AlScCu2O4 [P-3m1, no. 164] | HSE06 hybrid DFT | theoretical minimum direct band gap: 3.792 eV
FeB-type titanium monosilicide [Pnma, no. 62], -3% uniaxial strain along [100], other dimensions held | MACE-MPA-0 (machine-learned potential) | strain energy: 9.026 meV atom⁻¹ | uniaxial stress (tension positive): -6.779 GPa
trigonal elemental selenium [P3221, no. 154], -1.2% biaxial strain in the (0001) plane | r2SCAN+rVV10 | atomic volume: 26 Å³ per atom; vs measured: unstrained Se (P3121): volume = 26.10 Å³/atom (diffraction)
AuCu3-type YSn3 [Pm-3m] | r2SCAN meta-GGA | atomic volume: 26 Å³ per atom
A15 IrV3 | DFT-LDA | electronic density of states near the Fermi level (within about 0.2 eV): 0.670 states/eV per atom
Ge2SbInSe5 [P3m1, no. 156] | r2SCAN+rVV10 | formation energy from the elements: -0.3 eV per atom
ReSSe, two-dimensional crystal, on the lattice of WSSe | DFT-LDA | work function φ: 4.5 eV
NiNaF3 [Pm-3m] | WC (remark: doubtful) | theoretical band gap: 0.0 eV
orthorhombic lanthanum orthotantalate, +1.2% shear strain between [100] and [010] | DFT (PBE) (remark: doubtful) | electron effective mass m*: 1.19 m₀
Zr4C3N [R-3m, no. 166], +1.6% biaxial strain in the (10-10) plane | MACE-MPA-0 (machine-learned potential) | atomic volume: 13 Å³ per atom
Ni3Pt [C2/m, no. 12], +1% uniaxial strain along [001] | MEAM (force field) | strain energy: 0.900 meV atom⁻¹ | uniaxial stress (tension positive): 2.396 GPa
HfRh3 [Pm-3m], at 20 GPa | rSCAN | atomic volume: 14 Å³ per atom; vs measured: HfRh3 (Pm-3m) at ambient pressure: volume = 14.96 Å³/atom (diffraction)
Se2MoO9 [Cmmm, no. 65] | DFT (PBEsol) | formation energy from the elements: -0.8 eV per atom
CrLi2Na6O6 [R-3, no. 148] | PBE+U | formation energy from the elements: -1.6 eV per atom
Hf2N2O [I4/mmm, no. 139] | SevenNet-0 (machine-learned potential) | formation energy from the elements: -2.2 eV per atom
Ti2NiCo3 [Amm2, no. 38] | SevenNet-l3i5 (machine-learned potential) (remark: doubtful: it relaxed to a cell whose proportions differ from the given one's by over 8%) | modulus of rigidity (Hill average): 37.95 GPa | modulus of elasticity (Hill average): 106.8 GPa | Poisson's ratio (Hill): 0.407 | polycrystalline P-wave velocity: 5.695 km/s | polycrystalline transverse sound velocity: 2.253 km/s | θD from the mean sound velocity: 329.6 K
GaCo2Ca2 [C2/c, no. 15] | DFT (PBE) | formation energy from the elements: -0.1 eV per atom
WNbSi4 [C2/m, no. 12], +1.5% uniaxial strain along [010] | DFT (PBEsol) | electronic density of states near the Fermi level (within about 0.2 eV): 0.259 states/eV per atom
SnBaS3 [P63/mmc, no. 194] | DFT (PBEsol) (remark: doubtful: the gap is so narrow that the bands may be inverted) | orientationally averaged effective hole mass (harmonic average): 0.557 m₀
CuCo [P-6m2, no. 187] | DFT-LDA | electronic density of states near the Fermi level (within about 0.2 eV): 1.189 states/eV per atom | average Fermi velocity: 2.815 10⁵ m/s | spin polarization P close to the Fermi level: -68.67 % | maximum atom-resolved spin moment: 1.516 μB
body-centered cubic elemental barium | DFT (PBEsol) | lattice constant a: 4.891 Å | mass per unit volume: 3.899 g/cm3 | average distance from each atom to its closest neighbor: 4.235 Å; vs measured: a = 5.01 Å (bcc, 298 K), density = 3.62 g/cm³ (bcc, 293 K)
MoNbN2 [P-6m2, no. 187] | DFT (PBE) | atomic volume: 11 Å³ per atom
ScAl3O6 [R3] | DFT (PBE) | electron effective mass m*: 2.66 m₀
MoSe2 (molybdenum(IV) selenide), two-dimensional crystal, +2% uniaxial strain in its plane, at right angles to a shortest lattice vector, other dimensions held | DFT (PBEsol) | theoretical band gap: 1.5 eV